Crystal, Space group, Functional, Result, expt.
Pb2MgF6, P21/c, DFT-HSE06, magnetic moment 0.00 μB per atom, -
K2Cd(N3)4, C222, DD-r2SCANH with spin-orbit coupling, "DD-r²SCANH direct–fundamental gap difference E_g,dir − E_g 0.03 eV", -
B1 Br1 Ca1 F4, R3m, DFT-r2SCAN, density ρ 2.65 g/cm^3, -
Be1 Ca1 Ge1, P63/mmc, DFT-r2SCAN, density ρ 3.47 g/cm^3; formation energy with respect to competing phases 17 meV per atom; cohesive energy 3.74 eV atom⁻¹; total DOS at the Fermi energy 0.28 per eV per atom, -
Cu1 Nb2 Se4, P3m1, r2SCAN+rVV10, E_f -0.85 eV atom⁻¹, -
tetragonal double perovskite Sr2CaWO6, -, DFT-HSE06, "computed smallest direct band-gap energy E_g,dir 4.62 eV", "Sr2CaWO6 (double perovskite, P21/c): band gap = 3.51 eV (powder, optical gap quoted from earlier work)"
Ag3 Bi1 Cl6, R-3, DD-RSH-CAM with spin-orbit coupling, computed E_gap 3.87 eV, -
Li2 Si4 Zn1, I-4, DFT-r2SCAN, E_f -0.11 eV atom⁻¹, -
Cu1 F14 Na2 V2, P-1, r2SCAN+U+rVV10, density ρ 3.32 g/cm^3; formation energy with respect to competing phases 20 meV per atom, -
Br6 K2 Sn1, P21/c, r2SCAN+rVV10, V/N 32.0 Å3/atom, -
Al1 Pd1 Sc1, P-62m, DFT-r2SCAN, density ρ 5.63 g/cm^3; formation energy with respect to competing phases 18 meV per atom; cohesive energy 4.78 eV atom⁻¹; total DOS at the Fermi energy 0.76 per eV per atom, -
Ir3 P1 Se4, Cc, HSE06+D3, computed E_gap 0.97 eV, -
H5 Rh1 Sr2, P4/nmm, DFT-PBE, E_f -0.56 eV atom⁻¹, -
Ag2 F8 K1 Zr1, P-1, DFT-r2SCAN, V/N 15.7 Å3/atom, -
marcasite-type RuAs2, Pnnm, DFT-HSE06, "computed smallest direct band-gap energy E_g,dir 1.55 eV", -
Mn6 O8 V1, P-42m, r2SCAN+U, magnetic moment 0.07 μB per atom, -